tetragonal PdCoSi$_4$ [P4/mmm], Fe dopant on a Pd site, 1 out of 4 / LAK / N(E) within ~0.4 eV of E$_F$ 0.270 states/eV per atom
rhombohedral InAlS$_3$ [R32], Ge dopant on an Al site, 1 out of 6 / HSEsol (remark: doubtful) / total magnetic moment per cell 0.500 μB / maximum spin magnetic moment on a single atom 0.107 μB
hexagonal Li$_5$Mg [P-62m] / DFT-PBE (remark: doubtful: it includes the strain energy of another functional's geometry) / ΔH$_f$ -0.02 eV atom⁻¹
monoclinic Ba$_2$LaSbO$_6$ [C2/m] / DFT-PBEsol / lattice parameter a 10.51 angstrom / b 6.071 angstrom / unit-cell parameter c 6.139 angstrom / mass density 6.548 g/cc / mean nearest-neighbor separation 2.188 angstrom / conventional unit-cell parameter β 125.2 °
monoclinic GeBiSbTe4 [C2/m] / PET-MAD-S 1.6 (machine-learned potential) / V/N 30.7 Å^3/atom
GeBiSbSe4 [R3m], sheet, 2 layers / r²SCAN+rVV10 / calculated E$_g$ 0.00 eV
KBa3Ru2O9 [P63/mmc], neutral O interstitial, 30-atom cell / DFT-PBE / max. displacement of host atoms 1.813 angstrom
tetragonal strontium carbide [I4/mmm], (110) slab, 14.6 Å thick layer / DFT-PBE / ionization potential 4.62 eV
orthorhombic Bi$_2$TaSbO$_8$ [Immm] / DFT-PBE (remark: doubtful: the gap is so narrow that the bands may be inverted) / hole effective mass m$_h$* harmonically averaged over directions 1.518 m_0
diamond-cubic Ge [Fd-3m], (111) surface, 9.8 Å film, hydrogen-capped / PET-OMat-S (machine-learned potential) / E$_{surf}$ with the bulk solid and H$_2$ molecules as reference states 0.217 J/m^2
NaCl-type yttrium antimonide, (001) slab, 18.4 Å thick layer / DFT-PBEsol / mean nearest-neighbor separation 3.029 angstrom / height difference between the highest and lowest nuclei in the film 15.54 angstrom / shortest interatomic distance 2.970 angstrom
Ba3Al2Si2 [Immm] / DFT-PBE / N(E) within ~0.2 eV of E$_F$ 0.460 states/eV per atom
monoclinic PZT 50/50 [Pm], neutral Ti self-interstitial, 30 atoms per supercell / DFT-PBEsol / calculated widest band gap in the vicinity of the Fermi level 1.603 eV / calculated HOMO-LUMO energy gap ΔE$_{HL}$ 0.223 eV
rock-salt TiN [Fm-3m], (001) surface, 10.6 Å film / RPBE / N(E) within ~0.2 eV of E$_F$ 0.427 states/eV per atom
trigonal Ge$_2$Sn [P-3m1], (10-11) slab, film thickness: 7.0 Å, termination: H / DFT-PBE / work function 4.29 eV
beta-Mn2V2O7 [C2/m] / DFT-r2SCAN / maximum spin magnetic moment on a single atom 4.361 μB; vs expt.: Mn2V2O7 (alpha, triclinic, P-1): ordered moment = 5.19 μB (single crystal, for Mn, 4 K, single-crystal neutron diffraction refinement)
diyttrium carbide electride [R-3m], (11-20) slab, 3.6 Å thick layer / DFT-r2SCAN / N(E) within ~0.2 eV of E$_F$ 0.835 states/eV per atom
orthorhombic LaYAl$_2$O$_6$ [Imm2] / DFT-PBEsol / lattice parameter a 5.289 angstrom / b 7.472 angstrom / unit-cell parameter c 5.315 angstrom
Ni3AgAl4 [Cmmm] / DFT (LDA) / N(E) within ~0.4 eV of E$_F$ 0.324 states/eV per atom
hexagonal TaMoS$_2$Se$_2$ [P-6m2], Sb dopant on a Mo site, -3% biaxial strain in the (0001) plane (indexed on the ordered cell), 1 in 4 / PBE+D3(BJ) (remark: doubtful) / N(E) within ~0.4 eV of E$_F$ 0.583 states/eV per atom
Hf3TaSe7Te [P3m1] / PBE+D3(BJ) / N(E) within ~0.4 eV of E$_F$ 0.291 states/eV per atom
Sb$_2$Se$_2$Te, neutral Se-site vacancy (3-fold site) in a sheet, -1.5% in-plane biaxial strain, 35-atom supercell / HSE06@PBE / calculated widest band gap in the vicinity of the Fermi level 0.796 eV / calculated HOMO-LUMO energy gap ΔE$_{HL}$ 0.796 eV
cubic Ca$_3$MgSe$_4$ [Pm-3m] / DFT-PBEsol / ΔH$_f$ -1.81 eV atom⁻¹
hexagonal Zr$_2$CN [P-6m2], S dopant on a N site, 1 out of 8 / DFT-PBEsol / lattice parameter a 3.243 angstrom / unit-cell parameter c 11.09 angstrom / doped-site bond distance d$_{avg}$, averaged over the 8 nearest neighbours 2.559 angstrom / per-atom volume change ΔV/V$_0$ 2.871 %
rhombohedral Hf$_3$W$_3$Sb$_2$ [R32] / DFT-PBE / N(E) within ~0.4 eV of E$_F$ 0.532 states/eV per atom
cubic Mo$_6$GaSb [Pm-3], neutral Mo antisite on the Ga site, 32-atom cell, chemical potentials of the pure elements / PET-OMat-S (machine-learned potential) / defect formation enthalpy ΔH$_f$ 0.87 eV
rhombohedral MgAg [R-3m] / PET-OMAD-S (machine-learned potential) (remark: without LO-TO splitting) / ω$_{max}$(Γ) 233 cm^-1
orthorhombic cobalt monoboride [Pnma], (001) slab, 3.9 Å thick layer / DFT (LDA) / specific surface energy 3.70 J/m^2
rhombohedral calcium hafnium sulfide [R32] / PET-MAD-S 1.6+D3(BJ) (machine-learned potential) / Hill shear modulus 32.16 GPa / Young's modulus E in the Hill approximation 84.61 GPa / elastic stiffness c11 112.3 GPa / elastic stiffness c12 59.45 GPa / elastic stiffness c13 56.53 GPa / elastic stiffness c33 118.9 GPa
Ta4Fe4BiSb3 [P-43m] / DFT-r2SCAN / mixing enthalpy with respect to F-43m TaFeSb and F-43m TaFeBi 4.087 meV/atom
LiI [Fm-3m], (001) surface, 8.9 Å film / LAK / ionization potential 6.30 eV; vs expt.: LiI (Fm-3m): ionisation energy = 7.3 eV (photoemission threshold)
aluminum monotelluride, free-standing 2D crystal / DFT (LDA) / E$_{vac}$ − E$_{CBM}$ 3.64 eV